Calculated properties

compound, space group, system, experiment, method, remark, result
Cs2 Te3, "Cmc21, no. 36", -, -, r2SCAN's bands fitted to HSE06's (with spin-orbit coupling), -, Eg of the adopted band structure in HSE06 with spin-orbit interaction 1.08 eV
Er5 P4 S1, "I4/m, no. 87", -, -, "phonons alone in r2SCAN, at 300 K", -, mean free path of conduction electrons at 300 K with the r2SCAN meta-GGA 19.1 nm
Cu1 Ga1 Mg2 S4, "Pmn21, no. 31", -, -, DD-RSH-CAM with spin-orbit coupling, -, theoretical energy by which the lowest direct gap exceeds the band gap with the DD-RSH-CAM functional 0.00 eV
Hg2 Se3 Zn1, "Imm2, no. 44", temperature: 300, -, Boltzmann equation in the hybrid HSE06, k-mesh untested, "average lattice thermal conductivity at 300 K from the Boltzmann transport equation (HSE06) 1.31 W m⁻¹ K⁻¹; phonon thermal conductivity κph in the direction where it is lowest, from the Boltzmann equation with HSE06 at 300 K 1.07 W m⁻¹ K⁻¹; κL,max/κL,min at 300 K (HSE06, BTE) 1.56"
Sr4 Zn1(107), "I4/mmm, no. 139", -, -, r2SCAN, -, γ_surf 0.47 J m⁻²
Ni2Bi3, R-3c, -, -, r2SCAN+rVV10, -, calculated density 11.34 g/cm3; decomposition energy ΔEd (compound minus competing phases) 17 meV/atom; E_coh 3.48 eV per atom; electronic DOS g(EF) 0.54 per eV per atom
Cs2 O12 W3 Zr1, "C2, no. 5", -, -, r2SCAN+rVV10, -, shear modulus of elasticity 56 GPa; modulus of elasticity in tension 140 GPa
B1 C1 Na1, "P63/mmc, no. 194", -, -, fully quasi-harmonic phonons in HSE06 (with r2SCAN's k-mesh correction), -, HSE06 fully quasi-harmonic mean linear CTE at 300 K 8.8 10⁻⁶/K
Hg1 In2 O4, "Fd-3m, no. 227", -, -, "r2SCAN, without spin-orbit coupling, averaged at 300 K, over all directions", -, avg. mh* 3.99 mₑ
Sc4CoGe8, Pmm2, "(013) surface, no spin", -, r2SCAN, -, γ_surf 1.06 J m⁻²
Cu2 Se2 Si1 Te2 Zn1, "C2, no. 5", -, -, HSE06, -, theoretical E_gap 1.46 eV
MgHgSnSiP4, I-4, -, -, r2SCANh, -, magnetic moment 0.00 μ_B/atom
Ge1 Si3 Zr2, "Pmmn, no. 59", -, -, r2SCAN, -, shear modulus of elasticity 95 GPa; modulus of elasticity in tension 228 GPa
CuMg2AlSe4, I-42m, -, -, DD-RSH-CAM with spin-orbit coupling, -, theoretical energy by which the lowest direct gap exceeds the band gap with the DD-RSH-CAM functional 0.00 eV
spinel ZnSc2S4, -, -, -, r2SCAN, -, clamped-ion permittivity ε∞ computed with the r2SCAN functional 6.79
NaCuSn2, Cmcm, -, -, r2SCAN, -, calculated density 5.65 g/cm3; decomposition energy ΔEd (compound minus competing phases) 90 meV/atom; E_coh 2.93 eV per atom; electronic DOS g(EF) 0.36 per eV per atom
Ca1 Ge4 O9, "C2, no. 5", -, -, r2SCAN, -, "BTE-calculated LTC along the a axis at 300 K using r2SCAN 4.15 W m⁻¹ K⁻¹; phonon thermal conductivity along b at 300 K from r²SCAN Boltzmann transport calculations 3.14 W m⁻¹ K⁻¹; κL,c(300 K) from DFT (r2SCAN) + phonon BTE 7.67 W m⁻¹ K⁻¹; r2SCAN BTE mean free path Λ50 at 50% thermal conductivity accumulation at 300 K 24.4 nm; isotopically pure average lattice thermal conductivity at 300 K (r2SCAN, BTE) 4.78 W m⁻¹ K⁻¹; four-phonon contribution to the total scattering rate of heat-carrying phonons at 300 K (BTE, r2SCAN) 5.3 %"
La3YSe6, R-3, -, -, Boltzmann equation in r2SCAN+rVV10, -, "relative coherence contribution to the lattice thermal conductivity at 300 K (BTE, r2SCAN) 11.39 %; max/min LTC anisotropy at 300 K (DFT-r2SCAN + BTE) 1.29; lowest directional κL at 300 K (r2SCAN, phonon BTE) 1.79 W m⁻¹ K⁻¹; mean relative phonon linewidth at 300 K (BTE, r2SCAN) 1.47 %; average lattice thermal conductivity at 300 K (r2SCAN+rVV10) 2.13 W m⁻¹ K⁻¹"
Ca1 O4 Sr3(010), "Imm2, no. 44", -, -, r2SCAN, -, γ_surf 0.56 J m⁻²
Cd2 Mg1 Te3, "Imm2, no. 44", -, -, DD-r2SCANH with spin-orbit coupling, -, theoretical E_gap 2.31 eV
Cu2 Si2 Sr1, "I4/mmm, no. 139", -, -, PBEsol, -, heat of formation -0.40 eV per atom
orthorhombic magnesium silicon nitride(110), "Pna21, no. 33", -, -, r2SCAN, -, γ_surf 2.15 J m⁻²
Au2 Ba1 S2, "I41/amd, no. 141", -, optical gap 2.49 eV (at an unstated temperature), HSE06, -, theoretical E_gap 2.46 eV
As1 Er3 S2, "Immm, no. 71", -, -, r2SCAN, -, cell volume per atom 21.4 Å^3/atom